Compound; Space group; System; Functional; Remark; Work function [eV]; experiment
alpha-Sr2VO4; I4/mmm; (001) surface, 6.3 Å film; DFT-PBEsol; -; 1.8; -
rhombohedral ordered Ga0.5Al0.5P0.5Sb0.5; R3m, rhombohedral; (11-20) slab, 6.2 Å thick film; DFT-PBEsol; -; 5.0; -
K; Im-3m; (001) surface, 10.4 Å film; WC; -; 2.2; K (Im-3m): work function 2.2 eV (approximate value, photoelectric)
orthorhombic Mo2W; Cmmm, orthorhombic; (010) slab, 20.0 Å thick film; DFT-PBEsol; -; 4.8; -
θ-TaN; P-6m2; (11-20) surface, 10.2 Å film; DFT-PBEsol; -; 4.5; TaN (phase not stated): work function 4.3 eV (film, approximate, gate metal)
TiTaCN; R3m; (11-20) surface, 9.2 Å film; DFT-PBE; -; 3.6; -
W2MoS6; -; neutral W vacancy (site 1 of 2) in a sheet, 27-atom cell; DFT (LDA); -; 5.6; -
L12 AuCu3; Pm-3m, cubic; (111) slab, 8.6 Å thick film; revPBE; -; 4.6; -
ordered W0.5Mo0.5Si2; -; slab model of the (100) surface, thickness ≈ 8 Å, indexed as {001} in the underlying tetragonal cell, Ge substituted for the outermost Si; DFT-PBE; -; 4.4; -
monoclinic Al2CoNi; P21, monoclinic; (001) slab, 18.3 Å thick film; DFT-PBEsol; -; 4.5; -
monoclinic C6Nb3Ta2W; C2/m, monoclinic; (100) slab, 9.4 Å thick film; DFT-PBEsol; -; 4.2; -
monoclinic CoHfNiSi2; C2/m, monoclinic; (010) slab, 3.7 Å thick film; DFT (r2SCAN); -; 4.6; -
orthorhombic iron tetraboride; -; (010) slab, 5.3 Å thick film; DFT-PBEsol; -; 5.9; -
trigonal CIn2O; P3m1, trigonal; (11-20) slab, 5.6 Å thick film; DFT-PBEsol; doubtful; 4.7; -
rhombohedral MgNiO2; R-3m, rhombohedral; (11-20) slab, 8.9 Å thick film; DFT-PBE; -; 3.7; -
monoclinic ordered Mg0.2Zn0.8O; C2/m, monoclinic; (100) slab, 8.7 Å thick film; DFT-PBEsol; -; 5.0; -
orthorhombic ordered MoAs0.5P0.5; Pmc21, orthorhombic; (010) slab, 6.4 Å thick film; DFT (LDA); -; 3.8; -
Ni2GaBi; Pmn21; (100) surface, 8.1 Å film; DFT-PBE; -; 4.3; -
monoclinic ordered NbAs0.5P0.5; Pc, monoclinic; (010) slab, 4.8 Å thick film; WC; -; 4.6; -
monoclinic AgAl2Ni; C2/m, monoclinic; (010) slab, 5.7 Å thick film; vdW-DF; -; 4.1; -
Mo; Im-3m; (001) surface, 4.7 Å film; DFT-PBE; -; 4.0; work function 4.4 eV (single crystal, (001) face)
Al2Pd; -; slab model of the (111) surface, with a thickness of about 14 Å; DFT-PBEsol; -; 4.3; -
Ru2Si; Pnma; (001) surface, 3.7 Å film; DFT-PBEsol; -; 4.6; -
monoclinic TaW; C2/m, monoclinic; (100) slab, 16.0 Å thick film; DFT-PBEsol; -; 4.1; -
Ni3Sn2Bi2; C2/m; (110) surface, 11.6 Å film; DFT-PBEsol; -; 4.3; -
bcc niobium metal; -; (001) slab, 9.8 Å thick film; MS2; -; 3.7; work function 4.02 eV (bcc, single crystal, (001) face)
Bi3SbTe6; -; neutral Bi vacancy (V_Bi) (site 1 of 3) in a sheet, 20-atom simulation cell; DFT (LDA); doubtful; 4.8; -
sederholmite (nickel(II) selenide); -; (10-10) slab, 6.3 Å thick film; BLYP; -; 4.9; -
fluorite-type cobalt disilicide; -; (111) slab, 9.2 Å thick film; DFT-PBEsol; -; 5.2; CoSi2 (Fm-3m): work function 4.62 eV (polycrystal)
B2 nickel monoaluminide; Pm-3m, cubic; (110) slab, 8.2 Å thick film; revPBE; -; 4.5; work function 4.8 eV (single crystal, (110) face)
pyrite-type palladium diselenide; -; (001) slab, 12.7 Å thick film; DFT-PBEsol; -; 4.9; PdSe2 (puckered pentagonal layered, Pbca): work function 4.88 eV (film, 20 layers, Kelvin probe force microscopy)
rhombohedral CHfNZr; R3m, rhombohedral; (11-20) slab, 8.1 Å thick film; DFT-PBEsol; -; 3.2; -